NiSi (space group F-43m), at 12 GPa | DFT (LDA) | volume per atom 14.7 Å^3/atom [observed: NiSi (Pnma) at ambient pressure: volume 12.15 Å³/atom (diffraction)]
Ba2ZrTiO6 (space group P4mm, no. 99) | rigid-ion Morse (force field) (remark: doubtful) | volume per atom 13.8 Å^3/atom
MgZnO2 (space group P3m1), +3% biaxial strain in the (0001) plane, other dimensions held | PBE0@PBE | calculated electronic band gap 4.00 eV [observed: MgZnO2 (alloy, P63mc): band gap 4.5 eV (film)]
SbSe2 (space group C2/c, no. 15) | DFT (PBEsol) | density ρ 5.608 g/cm^3 | average nearest-neighbor distance ⟨d_NN⟩ 2.698 Å | a-axis length 15.82 Å | lattice constant b 5.532 Å | lattice parameter c 7.568 Å | cell angle beta (conventional cell) 90.30 degrees
CaCdNi4O8 (space group F-43m) | CHGNet 0.3.0 (machine-learned potential) | volume per atom 11.7 Å^3/atom
Cu2CoSnSe4 (space group C2, no. 5), +3% biaxial strain in the (001) plane, other dimensions held | DFT (PBE) | average nearest-neighbor distance ⟨d_NN⟩ 2.475 Å | shortest bond length from Sn to its first coordination sphere 2.672 Å | longest center-to-vertex distance in the Sn coordination polyhedron 2.689 Å
Na12Hg2CuAgO8 (space group Amm2, no. 38) | MACE-MPA-0 (machine-learned potential) | volume per atom 18.8 Å^3/atom
Cu2MnBr6, sheet | DFT (PBE) | a-axis length 6.716 Å | average nearest-neighbor distance ⟨d_NN⟩ 2.373 Å | out-of-plane distance between the outermost atoms 2.981 Å | shortest bond length from Br to its first coordination sphere 2.355 Å | longest center-to-vertex distance in the Br coordination polyhedron 2.515 Å
InBPSb (space group R3m) | DFT (r2SCAN) (remark: without LO-TO splitting) | ω_max(Γ) 681 cm⁻¹
Sn2S2SeTe (space group P3m1, no. 156), P3m1 order with 10% unlike pairs | PET-OMAD-S (machine-learned potential) (remark: doubtful: it includes the strain energy of another functional's geometry) | heat of formation -0.29 eV per atom
YSc2Ga2N5 (space group Imm2, no. 44) | DFT (LDA) | m_e* 0.29 mₑ
15R-SiC (space group R3m), +0.75% biaxial strain in the (0001) plane | GFN1-xTB (tight binding) | m_e* 0.56 mₑ [observed: unstrained SiC (15R, R3m): electron mass 1 m_e]
Ga2TeS (space group R-3m, no. 166), -1% biaxial strain in the (10-10) plane | PET-OMat-S (machine-learned potential) | volume per atom 22.4 Å^3/atom
rutile HfO2 (space group P42/mnm, no. 136) | DFT (PBEsol) | density ρ 9.335 g/cm^3 | average nearest-neighbor distance ⟨d_NN⟩ 2.084 Å | lattice parameter c 3.210 Å [observed: HfO2 (tetragonal, P42/nmc): density 10.1 g/cm³]
cubic diamond (C) | DFT (PBEsol) | calculated electronic band gap 4.04 eV [observed: band gap 5.3 eV (diamond, 298 K)]
KNbS3 (space group R3m, no. 160) | DFT (PBEsol) | heat of formation -1.00 eV per atom
CdHgSTe (space group R3m), +3% biaxial strain in the (0001) plane | PET-OMAD-S (machine-learned potential) (remark: without LO-TO splitting) | ω_max(Γ) 250 cm⁻¹
TaMoPt2Se8 (space group P-6m2, no. 187), +0.8% uniaxial strain along [1-100] | r²SCAN+rVV10 | a-axis length 3.475 Å | lattice parameter c 25.00 Å | density ρ 8.292 g/cm^3 | average nearest-neighbor distance ⟨d_NN⟩ 2.551 Å | shortest bond length from Se to its first coordination sphere 2.502 Å | longest center-to-vertex distance in the Se coordination polyhedron 2.601 Å
Sn5Se2Te3 (space group R-3m, no. 166), +1.2% uniaxial strain along [0001] | LDA (VWN) | calculated electronic band gap 0.00 eV
IrCuAl3 (space group P3m1, no. 156) | LAK | mean density of states in a window of roughly ±0.2 eV centred on E_F 0.192 states/eV per atom
ReSTe (space group P63mc, no. 186) | DFT (PBE) | mean density of states in a window of roughly ±0.2 eV centred on E_F 0.782 states/eV per atom
tetragonal ZrOS (space group P4/nmm, no. 129) | DFT (r2SCAN) | m_e* 0.43 mₑ
ScIn3Ga2N6 (space group Cm, no. 8) | PET-OMat-S (machine-learned potential) | heat of formation -0.39 eV per atom
Ti2Re2SSe7 (space group P3m1, no. 156) | DFT (LDA) | calculated electronic band gap 0.00 eV